Calculated properties

Within PBEsol, TaW2MoC4 (Pmm2) is found to have an average DOS within approximately ±0.2 eV of the Fermi level of 0.357 states/eV per atom, a Voigt–Reuss–Hill shear modulus of 238.0 GPa, an isotropic Young's modulus in the Voigt–Reuss–Hill (VRH) scheme of 588.5 GPa, a ν_VRH of 0.236, a polycrystalline P-wave velocity of 7.093 km s⁻¹ and an aggregate shear-wave velocity VS of 4.168 km s⁻¹. Within Stillinger-Weber (force field), Cd2ZnTe3 (I-4m2) is found to have an average volume per atom of 32.0 Å³ per atom. KYS2 (R-3m) was studied in revPBE, where its average volume per atom equals 27.0 Å³ per atom. As measured, it has a volume of 25.54 Å³/atom (293 K, diffraction). V (Im-3m) ([001] axis strained by +1.5%, remaining dimensions unchanged) was studied in MEAM (force field), where its energy relative to the unstrained structure equals 2.208 meV/atom and its uniaxial stress (+ tensile, − compressive) equals 3.340 GPa. Within PET-OMAD-S (machine-learned potential), NaCl-type BaO (at 6 gigapascals) is found to have an average volume per atom of 19.5 Å³ per atom. Within r²SCAN, ordered Ti0.5Hf0.5C (I4_1/amd) is found to have an elastic stiffness constant C33 of 513.0 GPa, an elastic stiffness constant C44 of 179.8 GPa, a ν_VRH of 0.201, a polycrystalline P-wave velocity of 7.372 km s⁻¹, an aggregate shear-wave velocity VS of 4.512 km s⁻¹ and a Debye temperature from elastic wave velocities of 659.4 K. ZrWC (P3m1) was studied in PBEsol, where its Debye temperature from elastic wave velocities equals 340.7 K. LiBaAs (P63/mmc) was studied in GW (G0W0@PBE), where its theoretical Eg equals 1.34 eV. LiBi (P4/mmm) was studied in PET-OMAD-S (machine-learned potential), where its elastic stiffness constant C44 equals 9.68 GPa, its ν_VRH equals 0.325, its polycrystalline P-wave velocity equals 2.731 km s⁻¹, its aggregate shear-wave velocity VS equals 1.392 km s⁻¹ and its Debye temperature from elastic wave velocities equals 163.1 K. In the lab, it shows a Debye temperature of 133 K (calorimetric, T^3 term of low-temperature heat capacity in 1 kOe). Within PET-OMAD-S (machine-learned potential), B2 LiMg (Pm-3m) is found to have a polycrystalline P-wave velocity of 5.906 km s⁻¹, an aggregate shear-wave velocity VS of 3.425 km s⁻¹ and a Debye temperature from elastic wave velocities of 418.3 K. Ti2NbCN2 (P3m1) was studied in PBEsol, where its average volume per atom equals 9.9 Å³ per atom. Within PBEsol, WHfC2 (P-6m2) is found to have an in-plane ρ0 × λ (⊥ c) of 14.56 10⁻¹⁶ Ω m² and a (ρλ)_c of 7.234 10⁻¹⁶ Ω m². AlBP2 (R3m) (+1% [11-20] uniaxial strain) was studied in PET-OMat-S (machine-learned potential), where its average κL at 300 K equals 54.30 W m-1 K-1, its phonon thermal conductivity κph in the plane normal to c at 300 K equals 51.48 W m-1 K-1, its c-axis phonon thermal conductivity κph at T = 300 K equals 59.95 W m-1 K-1 and its average κL at 300 K (isotopically pure) equals 54.94 W m-1 K-1. Within r²SCAN, TaVC2 (R3m) is found to have a frequency of the lowest Γ-point optical mode (negative values denote imaginary frequencies) of 128.5 cm-1, a phonon-limited basal-plane resistivity at 300 K of 24.95 μΩ cm, a ρph(300 K) along c of 32.65 μΩ cm, an electron-phonon coupling constant λ of 0.518 and a mean free path of electrons at 300 K of 4.820 nm. CdTe (-2% [111] uniaxial strain) was studied in PBEsol, where its theoretical Eg^dir equals 0.584 eV. Measurements on unstrained CdTe (F-43m) find a band gap of 1.45 eV (298 K). Within PBEsol, Hg3PbF8 (Pm-3m) is found to have an average volume per atom of 14.8 Å³ per atom. Within AM05, zinc-blende ZnSe (F-43m) is found to have a theoretical Eg^dir of 1.317 eV. In experiments on it, the band gap is 2.8 eV (bulk). Within r²SCAN, rock-salt TaC (Fm-3m) (remark: without LO-TO splitting) is found to have a maximum zone-center phonon frequency (no LO-TO splitting) of 539 cm-1. Within PBE, rock-salt SrTe (Fm-3m) is found to have a ν_VRH of 0.241, a polycrystalline P-wave velocity of 3.554 km s⁻¹, an aggregate shear-wave velocity VS of 2.075 km s⁻¹ and a Debye temperature from elastic wave velocities of 203.7 K. AuCu3-type ScIn3 (Pm-3m) (using the YIn3 cell parameters) was studied in PBEsol, where its electron-phonon coupling constant λ equals 0.629 and its mean free path of electrons at 300 K equals 6.695 nm. Within PW91, MgGeN2 (R-3m) (-1.5% biaxial strain in the (0001) plane) is found to have a hole conductivity effective mass (directional harmonic mean) of 0.685 m₀, an energy relative to the unstrained structure of 7.530 meV/atom and an average in-plane stress (σxx + σyy)/2 (tensile > 0) of -8.499 GPa. Within PET-OMat-S (machine-learned potential), TiHfCN (P4/mmm) is found to have an elastic stiffness constant C44 of 155.1 GPa, a ν_VRH of 0.214, a polycrystalline P-wave velocity of 7.098 km s⁻¹, an aggregate shear-wave velocity VS of 4.282 km s⁻¹ and a Debye temperature from elastic wave velocities of 632.7 K. In the lab, TiHfCN (alloy, Fm-3m) shows a Poisson's ratio of 0.21 (sound velocity). Li4Zn4AsP3 (P-43m) was studied in PBEsol, where its formation energy from the elements equals -0.54 eV per atom. marcasite-type OsP2 (Pnnm) was studied in GW (G0W0@PBE), where its theoretical Eg^dir equals 1.176 eV.